Simulation summary

vdW-DF-C09 run on cubic copper(II) oxide (space group Fm-3m) finished: mean atomic volume = 9.2 Å3/atom; vs experimental value: CuO (C2/c): volume = 10.13 Å³/atom (diffraction)
PET-MAD-S 1.6 (machine-learned potential) run on monoclinic Pb3MgZnSn3S8 (space group Cm) finished: mean atomic volume = 23.8 Å3/atom
PET-OMat-S (machine-learned potential) run on CsFe2P2 (space group I4/mmm) finished: mean atomic volume = 20.7 Å3/atom
DFT (r2SCAN) run on orthorhombic ScZr2P (space group Cmcm) finished: mean atomic volume = 20.1 Å3/atom
PET-MAD-S 1.6 (machine-learned potential) run on monoclinic MgInSiN3 (space group Cc) finished: mean atomic volume = 12.1 Å3/atom
PET-OMat-S (machine-learned potential) run on monoclinic Sc6SbSe5 (space group C2/m) finished: mean atomic volume = 21.4 Å3/atom
r2SCAN+D3(BJ) run on K3NaH4 (space group Pm-3m) finished: mean atomic volume = 19.9 Å3/atom
hybrid DFT (HSE06) run on wurtzite-stannite Li2CdGeS4 finished: mean atomic volume = 21.4 Å3/atom; vs experimental value: volume = 21.10 Å³/atom (296 K, diffraction)
hybrid DFT (HSE06) run on orthorhombic Mg3SSe2 (space group Immm) finished: mean atomic volume = 19.4 Å3/atom
DFT (r2SCAN) run on cubic aluminium phosphide finished: mean atomic volume = 20.6 Å3/atom
MS2 run on orthorhombic CsKTe3 (space group Cmc21) finished: mean atomic volume = 41.6 Å3/atom
SevenNet-0 (machine-learned potential) run on tetragonal NiPdAuZn3 (space group I4/mmm) (remark: doubtful: it relaxed to a cell whose proportions differ from the given one's by over 8%) finished: mean atomic volume = 14.2 Å3/atom